Calculated properties

With DFT (PBEsol), we obtain for NiRuCu3 (Imm2) (shear strain of +3.38% between the [010] and [100] directions) a density of states within about 0.2 eV of the Fermi level of 0.922 states/eV per atom, an energy relative to the unstrained cell of 5.356 meV/atom and a shear stress of 4.359 GPa.
With DFT (PBEsol), we obtain for MoNiCuAl (P4mm) (+2% equibiaxial strain in (100), other strain components zero) a density of states within about 0.2 eV of the Fermi level of 0.536 states/eV per atom, a mean Fermi velocity of 4.584 10⁵ m/s and a mean in-plane stress, positive in tension of 7.625 GPa.
With vdW-DF-C09, we obtain for BaSrRh2O6 (P3m1) (+1.2% isotropic strain within the (0001) plane) a density of states within about 0.2 eV of the Fermi level of 0.580 states/eV per atom.
With r²SCAN+D3(BJ), we obtain for rock salt CdSe a volume of 23 Å³/atom. In the lab, CdSe (P63mc) shows a volume of 28.05 Å³/atom (diffraction).
Calculations on Ni3O4 (Cmmm) (+3% biaxial strain in the (001) plane) with DFT (PBEsol) yield a volume of 10 Å³/atom.
Calculations on H2Ca2O3 (P-3m1) (uniaxial ε_[11-20] = +1.6%, ε_⊥ = 0) with HSE06+BSE yield a median energy of the optical transitions of 8.880 eV.
Calculations on Cr6Ni3Pt (Amm2) (under an applied pressure of 8 GPa) with DFT (PBEsol) yield a volume of 11 Å³/atom.
With hybrid DFT (HSE06), we obtain for EuLi4P3 (P4/mmm) an elastic constant C13 of 20.53 GPa, an elastic constant C33 of 72.24 GPa, an elastic constant C44 of 41.79 GPa, a largest spin moment on one atom of 6.853 μB, a Poisson's ratio (Hill average) of 0.183 and a longitudinal speed of sound in a polycrystal of 5.217 km/s.
Calculations on alpha-PbO (P4/nmm) (uniaxial [100] strain of +1%) with hybrid DFT (HSE06) yield a calculated band gap of 1.9 eV. Experiment gives unstrained PbO (P4/nmm) a band gap of 1.94 eV (300 K, optical absorption).
With HSE12s, we obtain for InB4N5 (Imm2) an onset of strong absorption (10 per μm) of 5.420 eV, a reflectance at 589 nm of 14.48 %, a refractive index at 589 nm of 2.228, an extinction coefficient at 589 nm of 0.000, a refractive index at 193 nm of 2.471 and an extinction coefficient at 193 nm of 0.579.
Calculations on CuAgAl2S2Te2 (P1) (P1-type order, 58% pairs of dissimilar atoms) with Hartree-Fock yield a calculated band gap of 7.7 eV.
Calculations on NbPdSi (Pnma) with HISS yield a calculated band gap of 0.0 eV.
With DFT (PBEsol), we obtain for TiNiCo6 (I4/mmm) a volume of 11 Å³/atom.
With DFT (r2SCAN), we obtain for Hf3PbO (Cmcm) (-3% equibiaxial strain in (010), other strain components zero) (remark: doubtful) an energy relative to the unstrained cell of 33.16 meV/atom.
Calculations on Sn6Pb2O (P-3m1) with PET-MAD-S 1.6 (machine-learned potential) yield a lowest optical phonon at the zone centre (negative if imaginary) of -244.9 cm⁻¹.
With DFT (r2SCAN), we obtain for RbInBiH (P3m1) a formation energy of -0.3 eV/atom.
With TM, we obtain for In4NPBi2 (P3m1) (under an applied pressure of 8 GPa) (remark: doubtful) a density of states within about 0.2 eV of the Fermi level of 0.371 states/eV per atom.
With hybrid DFT (HSE06), we obtain for TiRh4Zn2Ge (P4/mmm) (P4/mmm-type order, 33% pairs of dissimilar atoms) (remark: doubtful: it includes the strain energy of another functional's geometry) an energy relative to the P4/mmm order with 100% unlike pairs of -25.98 meV/atom.
Calculations on Ge2ZrF8 (C2/m) (uniaxial [010] strain of +1%) with hybrid DFT (HSE06) yield a calculated smallest direct gap of 5.709 eV.
With DFT (r2SCAN), we obtain for MgCo6GaC2 (Fm-3m) (ferromagnetic) (remark: doubtful) a volume of 11 Å³/atom.
Calculations on LuNiP2 (P4/nmm) with MACE-MPA-0 (machine-learned potential) yield a formation energy of -0.9 eV/atom.
Calculations on ZrSn3Se8 (P-3m1) with DFT (LDA) yield a calculated band gap of 0.2 eV.
Calculations on GeSi3C3Sn (P3m1) (uniaxial [0001] strain of -1%) with GFN1-xTB (tight binding) yield a density of states within about 0.4 eV of the Fermi level of 0.088 states/eV per atom, an energy relative to the unstrained cell of 1.168 meV/atom and a uniaxial stress, positive in tension of -2.614 GPa.
Calculations on Co2Ag2Cu3 (R3m) (under an applied pressure of 3 GPa) with TM yield a magnetic moment of 0.5 μB/atom.